{"compound": "barium nickel tungstate", "space_group": "Fm3̄m, No. 225", "method": "HSE06", "highest spin magnetic moment among all atomic sites [μB]": 1.743, "experimental value": "ordered moment = 2.3 μB (perovskite, for Ni, neutron diffraction)"}
{"compound": "InTi₂N", "space_group": "P6₃/mmc, No. 194", "method": "MS-PBEl", "electronic density of states near the Fermi level (within about 0.2 eV) [states/eV per atom]": 0.507}
{"compound": "NiCoSi₂", "space_group": "Pmc2₁, No. 26", "system": "-0.5% biaxial strain in the (001) plane", "method": "GFN1-xTB (tight binding)", "energy relative to the unstrained structure [meV atom⁻¹]": 0.294, "average in-plane stress (tensile positive) [GPa]": -0.782}
{"compound": "InHgSb", "space_group": "C2/m, No. 12", "method": "HSE06", "calculated band gap [eV]": 0.00}
{"compound": "C3H6MoN2O6", "space_group": "P21/m", "method": "r2SCAN", "remark": "doubtful: the result may have an error that comes from the set-up or the analysis", "direction-averaged hole mass mh (harmonic mean) [m_e]": 7.026}
{"compound": "palmierite-type strontium orthovanadate", "method": "rSCAN", "calculated band gap [eV]": 4.02, "experimental value": "optical gap = 3.85 eV (rhombohedral, fundamental absorption boundary, optical absorption)"}
{"compound": "As2SeTe2", "space_group": "R-3m", "system": "on the lattice of Sc2SeTe2", "method": "optB88-vdW", "calculated band gap [eV]": 0.57, "experimental value": "unstrained As2SeTe2 (amorphous): optical gap = 0.83 eV (298 K, photon energy where absorption coefficient is about 8 cm-1, optical transmission)"}
{"compound": "CdI2-type ytterbium(II) iodide", "method": "r2SCAN+D3(BJ)", "atomic volume [Å^3/atom]": 39.5}
{"compound": "MoTa₇", "space_group": "P4/mmm, No. 123", "system": "+2% biaxial strain in the (001) plane", "method": "SevenNet-0 (machine-learned potential)", "atomic volume [Å^3/atom]": 18.1}
{"compound": "tetragonal CHN", "space_group": "I4mm, No. 107", "method": "HSE06+D3", "calculated band gap [eV]": 8.32}
{"compound": "ScHf₂Mg₂", "space_group": "I4/mmm, No. 139", "method": "SevenNet-0 (machine-learned potential)", "modulus of rigidity (Hill average) [GPa]": 13.21, "Young's modulus E in the Hill approximation [GPa]": 37.25, "c11 [GPa]": 93.21, "c12 [GPa]": 66.17, "c13 [GPa]": 64.92, "c33 [GPa]": 67.02}
{"compound": "RuTiBa₂O₆", "space_group": "P4/mmm, No. 123", "system": "P4/mmm order with 67% unlike pairs", "method": "GAM", "remark": "doubtful: it includes the strain energy of another functional's geometry", "energy relative to the Fm3̄m ordering [meV atom⁻¹]": 20.19}
{"compound": "Bi₄Pt₃La₃", "space_group": "I4̄3d, No. 220", "method": "PBEsol", "calculated band gap [eV]": 0.00}
{"compound": "AgNi₂Sc₃", "space_group": "P4/mmm, No. 123", "method": "PBEsol", "lowest optical phonon frequency at Γ (imaginary shown as negative) [cm^-1]": 80.79}
{"compound": "ScCs₂Cl₅", "space_group": "P4/mmm, No. 123", "method": "PBEsol", "c33 [GPa]": 54.35, "c44 [GPa]": 6.21, "Poisson's ratio (Hill)": 0.254, "vL (polycrystal) [km s⁻¹]": 2.735, "shear sound speed (polycrystalline) [km s⁻¹]": 1.570, "θD^el [K]": 160.1}
{"compound": "Ta3SBr7", "space_group": "Cm", "system": "+3% uniaxial strain along [010]", "method": "r2SCAN+D3(BJ)", "lattice parameter a [Å]": 12.18, "b-axis length [Å]": 7.300, "unit cell dimension c [Å]": 8.768, "D_calc [g cm⁻³]": 6.728, "mean nearest-neighbour (NN) spacing [Å]": 2.555, "distance from tantalum to the closest atom in its first coordination shell [Å]": 2.391}
{"compound": "In₃Au₃Ag₃Cu", "space_group": "P3m1, No. 156", "method": "PBEsol", "D_calc [g cm⁻³]": 11.35, "mean nearest-neighbour (NN) spacing [Å]": 2.694, "lattice parameter a [Å]": 4.476, "unit cell dimension c [Å]": 11.15, "average distance from the Ag site to its 11 nearest neighbors [Å]": 2.911}
{"compound": "PtNi₂Ti", "space_group": "P4/mmm, No. 123", "system": "+3% biaxial strain in the (001) plane", "method": "LDA", "average Fermi velocity [10⁵ m/s]": 1.608}
{"compound": "C₁₃H₁₁Br₂N₂Sb", "space_group": "Cm, No. 8", "system": "+0.8% biaxial strain in the (001) plane", "method": "r2SCAN", "lattice parameter a [Å]": 8.077, "b-axis length [Å]": 16.72, "unit cell dimension c [Å]": 5.700, "D_calc [g cm⁻³]": 2.074, "mean nearest-neighbour (NN) spacing [Å]": 1.291, "distance from bromine to the closest atom in its first coordination shell [Å]": 2.711, "experimental value": "C13H11Br2N2Sb (Cm): a = 7.781, b = 16.546, c = 5.573 Å (single crystal, 120 K, single-crystal X-ray diffraction, on the paper's own axes)"}
{"compound": "InGa3Al3As7", "space_group": "R3m", "method": "PET-MAD-S 1.6 (machine-learned potential)", "formation energy [eV atom⁻¹]": -0.49}
{"compound": "W₇V", "space_group": "P4/mmm, No. 123", "method": "HSE12", "calculated band gap [eV]": 0.00}
{"compound": "InNi₂Co", "space_group": "I4̄m2, No. 119", "method": "PBEsol", "electronic density of states near the Fermi level (within about 0.2 eV) [states/eV per atom]": 1.267, "average Fermi velocity [10⁵ m/s]": 1.828, "near-EF spin polarization [%]": -69.99, "highest spin magnetic moment among all atomic sites [μB]": 1.189}
{"compound": "GaAlZn₂Au₄La₂", "space_group": "C222, No. 21", "system": "+1.8% shear strain between [100] and [010]", "method": "PBEsol", "remark": "doubtful: the k-mesh, or the interpolation on it, may be too coarse", "electronic density of states near the Fermi level (within about 0.2 eV) [states/eV per atom]": 0.632}
{"compound": "UCs₂S₄", "space_group": "I4/mmm, No. 139", "method": "GAM", "electron effective mass [m_e]": 0.94}